- La5Y3Sb8 [R-3m], +1.5% biaxial strain in the (0001) plane: HSE06 calculated band-gap energy 0.00 eV
- rhodium germanide [P6_3mc]: r²SCAN+rVV10 mean density of states in a window of roughly ±0.2 eV centred on E_F 0.469 states/eV per atom, average band velocity magnitude at E_F 6.801 10⁵ m/s
- Pt3CuSi6 [R-3m]: r²SCAN cell volume per atom 15.8 Å³ per atom
- hafnium silicon telluride [P4/nmm]: PBEsol cell volume per atom 21.0 Å³ per atom [lab value: volume 21.84 Å³/atom (diffraction)]
- Yb2FeH6 [Fm-3m]: HSE06 (remark: 4f levels left out) calculated minimum direct band gap 4.082 eV, median of the optical transition energies 9.230 eV
- Ta6MoW4Cu [Imm2]: BEEF-vdW mean density of states in a window of roughly ±0.4 eV centred on E_F 0.786 states/eV per atom
- MgCdS2 [P3m1]: r²SCAN hole eff. mass (directional harmonic avg.) 0.583 mₑ
- In3PAsSb [Pm]: PBEsol heat of formation -0.13 eV atom⁻¹
- SeO2 [P42/mbc]: r²SCAN+D3(BJ) strong-absorption edge at α = 10 × 10⁴ cm⁻¹ 4.390 eV, power reflection coefficient at 589 nm 13.26 %, index of refraction at 589 nm 2.145, 589 nm extinction coefficient 0.000, index of refraction at 193 nm 1.959, 193 nm extinction coefficient 1.228 [lab value: refractive index 1.76 (at 589 nm)]
- KU2Te6 [Immm]: MACE-MPA-0 (machine-learned potential) compression modulus 29 GPa
- K4CuAgSbBi [Cm], +1.5% uniaxial strain along [001], other dimensions held: PBEsol electron band mass 0.24 mₑ
- CuO [Fm-3m]: LDA compression modulus 236 GPa
- NbWSe2Te2 [P3m1], -0.5% (0001) biaxial strain: rev-vdW-DF2 cell volume per atom 23.5 Å³ per atom
- Fe5Pb [P4/mmm]: PBEsol mean density of states in a window of roughly ±0.2 eV centred on E_F 0.795 states/eV per atom, degree of spin polarisation around E_F -25.81 %, shear modulus (VRH average) 43.91 GPa, VRH Young's modulus 117.4 GPa, C11 164.8 GPa, C12 104.9 GPa
- BAl2N2As [P3m1]: PBEsol lowest optical-branch frequency at the BZ center (negative for an imaginary mode) 69.24 cm^-1
- ZrNiGa [P6_3/mmc]: optB88-vdW mean density of states in a window of roughly ±0.2 eV centred on E_F 0.954 states/eV per atom
- Hf2ReS3Se3 [Cm]: r²SCAN+SOC mean density of states in a window of roughly ±0.2 eV centred on E_F 0.181 states/eV per atom
- C20F18 [C2]: HSE06+D3 cell volume per atom 11.6 Å³ per atom
- V3CrAl2C2 [P3m1]: PBEsol mean density of states in a window of roughly ±0.2 eV centred on E_F 0.600 states/eV per atom
- Hg3SeTe2 [I-4m2], shear strain of +1.2% between the [100] and [001] directions: PBEsol calculated band-gap energy 0.00 eV
- Ni2B3 [P6_3/mmc]: MACE-MPA-0 (machine-learned potential) (remark: doubtful: it relaxed to a cell whose proportions differ from the given one's by over 8%) C44 129.0 GPa, Hill-averaged Poisson ratio 0.374, aggregate compressional wave velocity V_P 6.210 km/s, polycrystalline transverse sound velocity 2.784 km/s, Debye temperature from elastic wave velocities 462.8 K
- Na2Sn3GeTe6 [C2/m]: PET-OMAD-S (machine-learned potential) cell volume per atom 29.0 Å³ per atom
- Hg2Be2SeTe3 [P3m1], +2.4% (10-10) biaxial strain: r²SCAN-L ΔE vs. the undeformed cell 8.519 meV/atom, mean in-plane stress (negative in compression) 2.070 GPa
- Cu5Zn2Ga [I4/mmm]: PBEsol calculated band-gap energy 0.00 eV
- BaAl2Zr2O8 [P-3]: HSE06 (remark: doubtful: it includes the strain energy of another functional's geometry) heat of formation -3.27 eV atom⁻¹
- MgMn3Te4 [P-43m]: LDA (remark: not the ground state) calculated band-gap energy 0.00 eV
- Co2Pt2NiAl [C2/m], +3% uniaxial strain along [001]: MS-B86bl (remark: doubtful: the cells may be in different spin or electronic states, so their differences needn't come from the stated change) mean density of states in a window of roughly ±0.2 eV centred on E_F 0.869 states/eV per atom, degree of spin polarisation around E_F -54.25 %, highest spin magnetic moment among all atomic sites 1.800 μB
- antiperovskite Ba3SnO [Pm-3m], +1.2% biaxial strain in the (110) plane: mBEEF ΔE vs. the undeformed cell 1.867 meV/atom, mean in-plane stress (negative in compression) 0.946 GPa
- carbon dioxide [P4_2/mnm]: SCAN+rVV10 heat of formation -1.36 eV atom⁻¹
- calcium molybdate [I4_1/a], P = 16 GPa: PBEsol C11 246.5 GPa, C12 147.7 GPa, C13 98.23 GPa, C33 212.6 GPa, C44 43.87 GPa [lab value: CaMoO4 (I41/a) at ambient pressure: C12 68.61 GPa (single crystal), C13 44.6 GPa (single crystal), C44 36.91 GPa (single crystal); CaMoO4 (powellite, I41/a) at ambient pressure: C33 127 GPa (single crystal, 298 K); CaMoO4 (tetragonal 4/m, I41/a) at ambient pressure: C11 145 GPa (single crystal)]
- PbCu2O2 [I4_1/amd]: PBEsol electron band mass 0.34 mₑ
- C6Al2Cl10N2S4 [P-1], +1% [001] uniaxial strain: DD-r²SCANH calculated band-gap energy 2.53 eV